First-principles data

At the r2SCAN meta-GGA level, tetragonal ZrCoCu2(100) [No. 139] (7.2 Å thick) shows a density of states within about 0.2 eV of the Fermi energy of 0.735 states/eV per atom.
According to HISS, orthorhombic HPN2(100) [No. 19] (7.0 Å thick) has an electron affinity (EA) of 3.31 eV.
According to r2SCAN meta-GGA, C substituting for B in AlBAs2 [P-4m2] (1 in 8) (remark: doubtful) has a net spin magnetisation per cell of 0.333 μB and a largest single-site spin moment (m_max) of 0.046 μB.
According to DFT (PBEsol), a (001) slab of Mg2Pd4Sn3 (thickness ≈ 9 Å, indexed as {0001} in the underlying hexagonal cell) has a lattice parameter a of 4.549 Å, a unit cell dimension b of 7.855 Å, an average nearest-neighbor distance of 2.742 Å and a height difference Δz between the highest and lowest atoms of 7.419 Å.
At the rVV10 level, monoclinic TlNbOBr4 [No. 5] shows a conduction-band effective mass of 0.87 m₀.
According to DFT (PBEsol), monoclinic Zr2Ti3RuN6(010) [No. 12] (13.8 Å thick) has a vacuum work function of 3.19 eV.
According to r²SCAN+D3(BJ)-ATM, a neutral vacant In site (VIn) (next to 1 Ga, 1 S and 2 Se) in monoclinic In3GaSe2S2 [No. 8] (24-atom supercell, referenced to the pure elements) (remark: doubtful: it includes the strain energy of another functional's geometry) has a defect formation energy of 3.26 eV.
At the r2SCAN meta-GGA level, trigonal RbMnVBr6(11-20) [No. 149] (6.7 Å thick) shows a net magnetization of 0.78 μ_B/atom.
When Y2O3 (Ia-3) is measured, the volume is 14.87 Å³/atom (diffraction). According to DFT (PBEsol), A-type yttrium oxide [No. 164] has a cell volume per atom of 13.3 Å³/atom.
According to HSE06 hybrid DFT, tetragonal SnPb7S2Se4Te2 [No. 139] (remark: doubtful: it includes the strain energy of another functional's geometry) has a ΔHf of -0.50 eV per atom.
According to r2SCAN meta-GGA, cubic V2CrMn [No. 225] has a lattice parameter a of 5.749 Å, a calculated density of 7.300 g/cm^3, an average nearest-neighbor distance of 2.489 Å and a shortest nearest-neighbor distance of 2.489 Å.
According to N12, a neutral Au-on-As antisite in Cs3K2AuAs2 [R-3m] (32-atom cell, from the pure elements) has a defect formation energy of 1.70 eV.
According to r2SCAN meta-GGA, Te-site As (AsTe) (site 2 of 2) in trigonal W2S2SeTe [No. 156] (1 in every 6 substituted) (remark: doubtful: it includes the strain energy of another functional's geometry) has an energy of substitution of 0.16 eV.
At the HISS level, tetragonal TiPd(110) [No. 123] (15.8 Å thick) shows a vacuum work function of 3.91 eV.
At the r²SCAN+rVV10 level, Al-site Si (SiAl) in hexagonal YPd2Al [No. 194] (1 in every 8 substituted) shows an energy of substitution of 0.17 eV.
When undoped CuGeO3 (Pmma) is measured, the optical gap is 3.5 eV (roughly, at an unstated temperature, from the absorption edge). At the evGW@r²SCAN level, Ge-site Bi (BiGe) in orthorhombic copper germanate [No. 51] (with 12.5% bismuth) (remark: not the ground state; doubtful) shows a calculated widest DOS gap near the Fermi level EF of 2.075 eV.